{"formula": "CoAsS", "sg": "Pmn2_1", "xc": "r²SCAN", "volume [A^3/atom]": 14.7, "lab value": "CoAsS (Pca21): volume = 14.49 Å³/atom (diffraction)"}
{"formula": "BaHBrCl", "sg": "Pm", "case": "at 4 GPa", "xc": "HSE06", "volume [A^3/atom]": 24.4}
{"formula": "double perovskite NbScBa2O6", "xc": "SCAN+rVV10", "volume [A^3/atom]": 13.9}
{"formula": "rock-salt MgS", "sg": "Fm-3m", "xc": "PBEsol", "volume [A^3/atom]": 17.4, "lab value": "volume = 17.61 Å³/atom (diffraction)"}
{"formula": "ZnAgSH", "sg": "R-3m", "xc": "r²SCAN", "volume [A^3/atom]": 15.5}
{"formula": "HfSc2MgO6", "sg": "R3", "xc": "r²SCAN0", "volume [A^3/atom]": 11.4}
{"formula": "Ti2WNi", "sg": "P4/mmm", "xc": "EAM (force field)", "volume [A^3/atom]": 15.6}
{"formula": "Ni2Ti", "sg": "Cmcm", "case": "ε_[010] = -1%, uniaxial", "xc": "SevenNet-0 (machine-learned potential)", "volume [A^3/atom]": 12.2}
{"formula": "NbAlSr2O6", "sg": "I4/m", "xc": "BEEF-vdW", "remark": "doubtful", "volume [A^3/atom]": 12.2}
{"formula": "Ga2NP", "sg": "Cm", "xc": "rVV10", "volume [A^3/atom]": 16.4}
{"formula": "PtAg3", "sg": "Pm-3m", "case": "+2% uniaxial strain along [111]", "xc": "r²SCAN+SOC", "volume [A^3/atom]": 16.7}
{"formula": "SnAl3Pd2", "sg": "Pn-3m", "xc": "PBEsol", "volume [A^3/atom]": 18.2}
{"formula": "AgCoTe4", "sg": "P2/m", "case": "at p = 0.5 GPa", "xc": "HSE06", "volume [A^3/atom]": 25.4}
{"formula": "TiTeS2", "sg": "Pmn2_1", "xc": "LDA", "volume [A^3/atom]": 20.0}
{"formula": "PdK2O3", "sg": "C2/m", "xc": "optPBE-vdW", "volume [A^3/atom]": 14.6}
{"formula": "AlIrHfMg", "sg": "F-43m", "xc": "HSE06", "volume [A^3/atom]": 16.6}
{"formula": "Ag2BiGaTe4", "sg": "I-4", "xc": "r²SCAN", "volume [A^3/atom]": 34.5}
{"formula": "AlHg2CuSe3S", "sg": "Cm", "xc": "PET-OMAD-S (machine-learned potential)", "volume [A^3/atom]": 23.9}
{"formula": "ZnAgTi", "sg": "P-6m2", "xc": "SevenNet-0 (machine-learned potential)", "volume [A^3/atom]": 16.5}
{"formula": "RbHS", "sg": "Cmcm", "case": "+2% biaxial strain in the (001) plane", "xc": "LDA", "volume [A^3/atom]": 23.4}
{"formula": "As2SSe2", "sg": "R-3m", "case": "(0001)-plane biaxial strain: -0.75%", "xc": "r²SCAN+D3(BJ)", "volume [A^3/atom]": 21.8}
{"formula": "ordered Rb0.5K0.5AuSe0.5S0.5", "sg": "Amm2", "case": "(001)-plane biaxial strain: +1%", "xc": "r²SCAN", "volume [A^3/atom]": 30.8}
{"formula": "Ta2NbHfGe2", "sg": "Cmcm", "case": "at p = 5 GPa", "xc": "r²SCAN", "volume [A^3/atom]": 17.3}
{"formula": "TiSTe", "sg": "P-6m2", "case": "at p = 4.5 GPa", "xc": "r²SCAN+D3(BJ)", "volume [A^3/atom]": 20.8}